Simulation summary

According to GGA-PBE, rhombohedral Mg2SnGeO6 (No. 146) has a V/N of 10.9 Å^3/atom.

According to SevenNet-l3i5 (machine-learned potential), tetragonal PbCdF4 (No. 123) (remark: without LO-TO splitting) has a highest phonon wavenumber at q = 0 (without LO–TO splitting) of 343 1/cm.

According to SevenNet-0 (machine-learned potential), trigonal Ba2CaZr3O9 (No. 164) has a lowest optical-branch frequency at the BZ center (negative for an imaginary mode) of -148.1 1/cm.

According to MACE-MPA-0 (machine-learned potential), TaWNb (Amm2) has a lowest optical-branch frequency at the BZ center (negative for an imaginary mode) of 108.0 1/cm.

According to rVV10, rhombohedral GeCr2SiS6 (No. 146) (remark: not the ground state; without LO-TO splitting) has a highest phonon wavenumber at q = 0 (without LO–TO splitting) of 488 1/cm.

According to GGA-PBEsol, monoclinic GaAlAs2 (No. 8) (ordered, space group P1) (remark: doubtful: it includes the strain energy of another functional's geometry) has an E_f of -0.36 eV/atom.

At the GGA-PBE level, α-nickel(II) sulfide (sheared by +2.4% between the [11-20] and [1-100] axes) (remark: without LO-TO splitting) shows a highest phonon wavenumber at q = 0 (without LO–TO splitting) of 274 1/cm. Experiment gives unstrained NiS (R3m) a highest zone-centre phonon of 370 cm⁻¹ (Raman).

At the r²SCAN level, trigonal Bi8Se3S (No. 156) (remark: doubtful: it includes the strain energy of another functional's geometry) shows an E_f of -0.17 eV/atom.

According to PBE+U, rhombohedral NiPtF6 (No. 148) (under biaxial strain of +1.5% in the (0001) plane) has a maximum spin magnetic moment on a single atom of 1.851 μ_B.

At the HSE06@PBE level, rutile-type ZrO2 (P42/mnm) (+1.2% biaxial strain in the (100) plane) shows a theoretical lowest direct band-gap energy E_dir of 5.485 eV. Experimentally, unstrained ZrO2 (monoclinic, P21/c) has a smallest direct gap of 5.3 eV (electron energy loss spectroscopy).

At the GGA-PBEsol level, tetragonal PbZnTe2 (No. 115) shows an E_f of -0.18 eV/atom.

According to SevenNet-l3i5 (machine-learned potential), monoclinic BaSnN2C2S2Cl2 (No. 6) (remark: without LO-TO splitting) has a highest phonon wavenumber at q = 0 (without LO–TO splitting) of 2066 1/cm.

According to r²SCAN, ZrHfSiGe (Pmm2) has a DOS near EF (about ±0.2 eV) of 0.369 states/eV per atom.

According to GGA-PBE, orthorhombic Al2GaP2As (No. 44) has an E_f of -0.52 eV/atom.

At the GGA-PBE level, a freestanding sheet of BiSbS3 (at the lattice parameters of BiSbSe3) (remark: doubtful) shows an ionization potential (IP) of 6.34 eV.

At the GGA-PBE level, Pb4S2SeTe (Pm) (+1.5% biaxial strain in the (100) plane) (remark: doubtful: the gap is so narrow that the bands may be inverted) shows an average electron effective mass of 0.33 m_0.

According to r²SCAN, rhombohedral Ba2BiTaO6 (under biaxial strain of -1% in the (0001) plane) has an average electron effective mass of 0.50 m_0.

According to WC, orthorhombic Pd2Ni3 (No. 71) (without spin polarization) (remark: doubtful) has a DOS near EF (about ±0.4 eV) of 1.914 states/eV per atom.

At the MACE-MPA-0 (machine-learned potential) level, tetragonal ThSbTe (No. 129) (under biaxial strain of +0.5% in the (001) plane) shows an E(ε) − E(0) of 0.676 meV/atom and an average in-plane stress (σxx + σyy)/2 (tensile > 0) of 0.716 GPa.

According to SevenNet-0 (machine-learned potential), tetragonal KScZr2O6 (No. 121) has a lowest optical-branch frequency at the BZ center (negative for an imaginary mode) of -217.4 1/cm.

According to PET-OMat-S (machine-learned potential), Li4Cl3Br (R-3m) (at 8 GPa) has a V/N of 15.0 Å^3/atom.

According to r²SCAN, orthorhombic CoFe (No. 35) has a density of states at the Fermi energy of 0.619 states/eV per atom, a spin polarization P close to the Fermi level of -61.71 % and a maximum spin magnetic moment on a single atom of 2.773 μ_B. Measurements on CoFe (Pm-3m) find an ordered moment of 2.9 μB (for Fe).

At the GGA-PBEsol level, trigonal TaMo2 (No. 164) shows a mass per unit volume of 12.90 g/cm3, a ⟨dNN⟩ of 2.734 Å, a cell parameter a of 4.469 Å, a c of 2.774 Å and an average distance from the Ta site to its 8 nearest neighbors of 2.755 Å.

According to GGA-PBEsol, zinc-blende ZnS (F-43m) (+0.8% biaxial strain in the (001) plane) (remark: without LO-TO splitting) has a highest phonon wavenumber at q = 0 (without LO–TO splitting) of 278 1/cm. When unstrained ZnS (F-43m) is measured, the highest zone-centre phonon is 277 cm⁻¹ (Raman scattering at room temperature).